Simulation summary

[LAK] δ3-molybdenum mononitride: E_form = -0.4 eV/atom [experiment: MoN (phase not stated): formation enthalpy -70 kJ/mol]
[DD-r2SCANH with spin-orbit coupling] monoclinic sodium antimony disulfide in C2/c, #15, structure from r2SCAN relaxation: calculated lowest direct bandgap = 1.79 eV [experiment: NaSbS2 (alloy, Fm-3m): smallest direct gap 2.0 eV (film, optical absorption)]
[PET-OMATPES (a learned potential that was trained on r2SCAN), at its own relaxed structure and not DFT's] orthorhombic indium(III) telluride (In₂Te₃) in Imm2, #44: volume per atom = 37 A^3/atom [experiment: In2Te3 (F-43m): volume 35.18 Å³/atom (diffraction)]
[revTPSS] hexagonal Zn₂Mo₃O₈ in P6₃mc, #186: cell parameter a = 5.771 angstrom, lattice parameter c = 10.004 angstrom [experiment: a = 5.776 Å (synchrotron powder diffraction)]
[r2SCANh] Ta₂AlC MAX phase in P6₃/mmc, #194 (remark: the same as without the splitting, since it is a metal in r²SCANh): highest zone-center phonon frequency with LO-TO splitting = 680 cm-1
[HSE06+D3] KH3Se2O6 in Pbcn: volume per atom = 13 A^3/atom
[CAM-B3LYP] monoclinic rubidium tetrachloroaurate (RbAuCl₄) in C2/c, #15, at the r2SCAN+rVV10 geometry: calculated lowest direct bandgap = 6.19 eV
[HSE06+D3] tetragonal ScAg₂ in I4/mmm, #139: volume per atom = 18 A^3/atom
[r2SCAN+D3] kagome-staircase nickel orthovanadate: cell parameter a = 5.858 angstrom, unit-cell edge length b = 11.338 angstrom, lattice parameter c = 8.168 angstrom [experiment: a = 5.932, b = 11.385, c = 8.239 Å (299 K, diffraction, on the paper's own axes)]
[r²SCAN] Heusler Ni₂HfAl in Fm3̄m, #225: cell parameter a = 6.044 angstrom [experiment: a = 6.08 Å]
[vdW-DF3-opt2] B2 YMg in Pm3̄m, #221: E_form = -0.1 eV/atom [experiment: formation enthalpy -25.2 kJ/mol (powder)]
[vdW-DF-cx] wurtz-stannite copper zinc silicon sulfide: cell parameter a = 7.296 angstrom, unit-cell edge length b = 6.384 angstrom, lattice parameter c = 6.110 angstrom [experiment: a = 7.437, b = 6.4, c = 6.139 Å (296 K, diffraction, on the paper's own axes)]